wurtzstannite Cu2ZnSiSe4 by DFT-HSE06 -> calculated largest spacing between adjacent energy levels near the Fermi level 1.684 eV, calculated HOMO-LUMO gap 1.684 eV [lab value: band gap = 2.2 eV (wurtz-stannite, indirect, E parallel to c, extrapolated to 0 K)]
hexagonal CsAlF4 by DFT-HSE06 -> calculated largest spacing between adjacent energy levels near the Fermi level 9.183 eV, calculated HOMO-LUMO gap 9.183 eV
Mg2FeTaO6 in R3, Mn substituting for Fe, 1 in 4 by DFT-HSE06 (remark: not the ground state; doubtful: the cell isn't fully relaxed) -> calculated largest spacing between adjacent energy levels near the Fermi level 2.454 eV, calculated HOMO-LUMO gap 2.454 eV, net spin magnetisation per cell 19 μ_B, highest spin magnetic moment among all atomic sites 4.127 μ_B
Zn3V2O8 in Cmce, orthorhombic by DFT-HSE06 -> calculated largest spacing between adjacent energy levels near the Fermi level 4.508 eV, calculated HOMO-LUMO gap 4.508 eV [lab value: band gap = 2.96 eV (powder, UV-vis absorption edge with integrating sphere)]
KLaSiSe4 in P21, neutral La vacancy, 28-atom cell by DFT-r2SCAN -> calculated largest spacing between adjacent energy levels near the Fermi level 1.621 eV, calculated HOMO-LUMO gap 0.000 eV
YGaF6 in Fm-3m, Zr substituting for Y, 1 in 8 by r²SCAN+D3(BJ)-ATM -> calculated largest spacing between adjacent energy levels near the Fermi level 7.472 eV, calculated HOMO-LUMO gap 0.000 eV
SeS in P212121, orthorhombic, antimony on the selenium site (Sb_Se) (site 2 of 2), 1 out of 16 by DFT (LDA) (remark: doubtful) -> calculated largest spacing between adjacent energy levels near the Fermi level 0.354 eV
Ni2SiO4 in Fd-3m, cubic by DD-r²SCANH -> calculated largest spacing between adjacent energy levels near the Fermi level 4.854 eV, calculated HOMO-LUMO gap 4.854 eV, highest spin magnetic moment among all atomic sites 1.725 μ_B [lab value: Ni2SiO4 (Pnma): ordered moment = 2.03 μB (for Ni, 2 K, neutron powder diffraction)]
ordered In0.125Ga0.75Al0.125P in P1, triclinic by CAM-B3LYP -> calculated largest spacing between adjacent energy levels near the Fermi level 3.979 eV, calculated HOMO-LUMO gap 3.979 eV
Al7P4As3 in R3, rhombohedral, silicon on the phosphorus site (Si_P) (site 2 of 2), 1 out of 12 by r²SCAN+SOC -> calculated largest spacing between adjacent energy levels near the Fermi level 1.561 eV, calculated HOMO-LUMO gap 0.000 eV
GaBPAs in R3m, rhombohedral, neutral phosphorus-site vacancy (V_P), (0001) biaxial strain ε = -1.2% (indexed on the ordered crystal's axes), 28 atoms per cell by DFT-r2SCAN -> calculated largest spacing between adjacent energy levels near the Fermi level 0.548 eV, calculated HOMO-LUMO gap 0.247 eV
ordered Sn0.25Ge0.375Si0.375 in Amm2, orthorhombic by DFT-HSE06 -> calculated largest spacing between adjacent energy levels near the Fermi level 0.440 eV, calculated HOMO-LUMO gap 0.440 eV